Simulation summary

PBEsol run on Zr2Fe3Co (P63/mmc) finished: average DOS within approximately ±0.4 eV of the Fermi level = 1.168 states/eV per atom, spin polarization P close to the Fermi level = -14.73 %, largest local magnetic moment (spin contribution) = 1.575 μ_B
PBEsol run on Ti13Fe3 (#38) (remark: doubtful: the cells may differ in a second way, such as a distortion that only some of them made, so their differences needn't come from the stated change) finished: average DOS within approximately ±0.4 eV of the Fermi level = 1.199 states/eV per atom
TM run on BaRuN3 (Cmcm) finished: average DOS within approximately ±0.2 eV of the Fermi level = 0.345 states/eV per atom
r²SCAN run on Ni2Cu7Sn3 (#156), at 5 GPa finished: average DOS within approximately ±0.4 eV of the Fermi level = 0.295 states/eV per atom
HSE06 run on TiNb2Ru4Al (#166), +1% equibiaxial strain in (0001) finished: calculated energy band gap = 0.00 eV
r²SCAN+D3(BJ) run on HCl (Pnma), at 6 GPa finished: directional harmonic mean hole mass ⟨1/mh*⟩⁻¹ = 1.002 mₑ
PBEsol run on Zr2WAu (#123) (remark: without LO-TO splitting) finished: maximum zone-center phonon frequency (no LO-TO splitting) = 231 1/cm
optB88-vdW run on 2H-LiTaSe2 (#194) finished: elastic constant C13 = 37.58 GPa, elastic constant C33 = 113.9 GPa, elastic constant C44 = 45.05 GPa, νH = 0.220, polycrystalline P-wave velocity = 4.230 km/s, polycrystalline shear wave velocity = 2.534 km/s
PBEsol run on fluorite-type MgF2 finished: νH = 0.344 [expt.: MgF2 (P42/mnm): Poisson's ratio 0.269]
r²SCAN run on InBiV2O8 (#82) finished: E_form = -2.19 eV atom⁻¹
SevenNet-l3i5 (machine-learned potential) run on Zr3NbIn2C2 (P3m1) finished: elastic constant C44 = 49.19 GPa, νH = 0.302, polycrystalline P-wave velocity = 5.136 km/s, polycrystalline shear wave velocity = 2.733 km/s, ΘD (elastic) = 347.1 K
r²SCAN run on Ba2SrLu4O9 (R32), at 15 GPa (remark: doubtful) finished: effective mass of electrons = 3.06 mₑ
RPA@r²SCAN run on Ru5Co (#65) (remark: doubtful: it includes the strain energy of another functional's geometry) finished: E_form = 0.16 eV atom⁻¹
HSE06 run on Pd2AuSn (#123) (remark: doubtful: it relaxed to a cell whose proportions differ from the given one's by over 8%) finished: bulk modulus B = 148 GPa
PBEsol run on PbSrHf2O6 (#123), at 6 GPa finished: calculated energy band gap = 3.29 eV
TASK run on wurtzite ZnS (#186), shear strain of +2.4% between the [1-100] and [11-20] directions finished: directional harmonic mean hole mass ⟨1/mh*⟩⁻¹ = 0.584 mₑ [expt.: unstrained ZnS (P63mc): hole mass 0.49 m_e (in the basal plane, top)]